First-principles data

According to DFT-r2SCAN, AlMoTiW in F-43m has a volume of 15.5 Å³ per atom.

According to DFT-PBEsol, Os in P63/mmc (remark: without LO-TO splitting) has a highest zone-center phonon of 223 cm⁻¹.

According to DFT-PBEsol, hexagonal ReB2 in P63/mmc (+1% uniaxial strain along [0001]) has a volume of 9.1 Å³ per atom. When unstrained ReB2 (P63/mmc) is measured, the volume is 9.08 Å³/atom (diffraction).

At the DFT-PBEsol level, 3C-SiC in F-43m shows a Poisson's ratio (Hill average) of 0.170, a Vickers hardness (empirical estimate) of 28.25 GPa, a longitudinal speed of sound in a polycrystal of 12.10 km/s, a transverse speed of sound in a polycrystal of 7.629 km/s and an elastic Debye temperature of 1147 K. When it is measured, the Poisson's ratio is 0.16 (beta, ceramic, sintered, about 93% dense), the microindentation hardness is 25.5 GPa (β), the longitudinal speed of sound is 11.2 km/s (cubic) and the Debye temperature is 1200 K (3C). When SiC (phase not stated) is measured, the transverse speed of sound is 7700 m/s (ceramic, hot-pressed).

According to LAK, Si5Sn in I-4m2 (-3% isotropic strain within the (001) plane) has an energy relative to the unstrained cell of 22.12 meV/atom and a mean in-plane stress, positive in tension of -5.372 GPa.

According to DFT-r2SCAN, rock-salt HfC in Fm-3m (+3% uniaxial strain along [001]) has a density of states within about 0.2 eV of the Fermi level of 0.122 states/eV per atom, a Drude plasma energy (mean over directions) of 3.642 eV, a Drude plasma energy (in the basal plane) of 3.657 eV, a Drude plasma energy (along c) of 3.611 eV, a resistivity times mean free path, ρλ (mean over directions) of 28.64 10⁻¹⁶ Ω m² and a resistivity times mean free path, ρλ (in the basal plane) of 28.51 10⁻¹⁶ Ω m².

At the DFT-PBEsol level, MgO2Zn in P3m1 (-2% isotropic strain within the (0001) plane) shows a bulk modulus of 144 GPa.

According to DFT-PBEsol, wurtzite zinc monosulfide in P63mc (uniaxial strain ε = +1.6% along [0001]) has an elastic constant C33 of 149.1 GPa, an elastic constant C44 of 28.26 GPa, an energy relative to the unstrained cell of 1.586 meV/atom, a uniaxial stress, positive in tension of 2.011 GPa, a Poisson's ratio (Hill average) of 0.305 and a longitudinal speed of sound in a polycrystal of 5.400 km/s. In the lab, unstrained ZnS (P63mc) shows a C33 of 140 GPa (single crystal, ultrasonic), a C44 of 28 GPa (single crystal, ultrasonic) and a Poisson's ratio of 0.31 (single crystal). In the lab, unstrained ZnS (sphalerite, F-43m) shows a longitudinal speed of sound of 5.31 km/s (mean value for mineral).

At the DFT-PBEsol level, AlAs3Ga2 in I-4m2 shows a theoretical smallest direct gap of 0.834 eV.

At the DFT-PBEsol level, AlAs4Ga2In in P-4m2 (fixed InGa2AlP4 cell) shows a theoretical band gap of 0.97 eV.

According to PET-OMAD-S (machine-learned potential), FI3Rb4 in Pm-3m has a bulk modulus of 12 GPa.

According to DFT-PBEsol, zinc-blende GeSi (-1.5% isotropic strain within the (001) plane) has a density of 4.014 g/cm³, a mean distance to the nearest neighbour of 2.383 Å, a shortest distance from Ge to its first shell of neighbours of 2.383 Å, a longest distance from Ge to its first shell of neighbours of 2.383 Å and a strain normal to the (001) plane of 1.133 %.